Formula & Space group & System & Functional & Remark & Result & expt. \\
\hline
monoclinic ordered Ta0.2Nb0.8N & Cm & under biaxial strain of +1.5% in the (001) plane & PET-MAD-S 1.6 (machine-learned potential) & - & strain energy per atom 8.948 meV/atom; mean biaxial stress (tension positive) 8.762 GPa & - \\
monoclinic Nb1 O5 Ta1 & P21/m & - & DFT-PBEsol & - & harmonic mean of the directional hole effective masses 2.380 m_0 & - \\
tetragonal C5 Pb1 Si4 & I-4 & - & DFT-PBEsol & without LO-TO splitting & highest-frequency Γ mode without LO–TO splitting 808 1/cm & - \\
monoclinic Al2 Au2 K1 Sc1 & Cm & - & PET-OMat-S (machine-learned potential) & without LO-TO splitting & highest-frequency Γ mode without LO–TO splitting 322 1/cm & - \\
trigonal ordered WS0.75Se1.25 & P3m1 & under biaxial strain of +1% in the (0001) plane & PET-OMat-S+D3(BJ) (machine-learned potential) & - & atomic volume 19.3 A^3/atom & - \\
C15b ZrNi5 & - & under biaxial strain of +2.4% in the (111) plane & SevenNet-l3i5 (machine-learned potential) & - & atomic volume 12.8 A^3/atom & - \\
trigonal Al1 As1 In2 P2 & P3m1 & - & DFT-PBE & - & atomic volume 25.4 A^3/atom & - \\
Zr2Co2In & P4/mbm & +1.5% uniaxial strain along [100] & DFT-PBEsol & - & atomic volume 16.5 A^3/atom & - \\
Na4CuFeF8 & I4/mcm & - & PBE+U & - & atomic volume 14.1 A^3/atom & - \\
CuAu-type copper indium disulfide & - & at 2 gigapascals & r²SCAN+D4 & - & calculated smallest direct gap 0.471 eV & CuInS2 (I-42d) at ambient pressure: band gap 1.55 eV (bulk) \\
tetragonal In1 Pb1 Te2 & P4/mmm & - & revPBE+D3(BJ) & - & calculated electronic band gap 0.00 eV & - \\
rhombohedral C2 Hf1 N3 Ti4 & R3m & under biaxial strain of +0.5% in the (0001) plane & DFT-r2SCAN & - & atomic volume 10.3 A^3/atom & - \\
hexagonal SnO2 (tin(IV) oxide) & P6222 & - & DFT-r2SCAN & - & atomic volume 22.8 A^3/atom & SnO2 (P42/mnm): volume 11.92 Å³/atom (diffraction) \\
tetragonal C1 N1 Zr2 & P4/mmm & - & DFT (LDA) & - & lowest optical-branch frequency at the BZ center (negative for an imaginary mode) 219.8 1/cm & - \\
monoclinic ordered Si0.5Ge2.5P4 & Pm & - & DFT-PBEsol & - & atomic volume 22.2 A^3/atom & - \\
ψ-Au3In2 & - & under biaxial strain of +1% in the (0001) plane & DFT-PBE & - & atomic volume 22.3 A^3/atom & - \\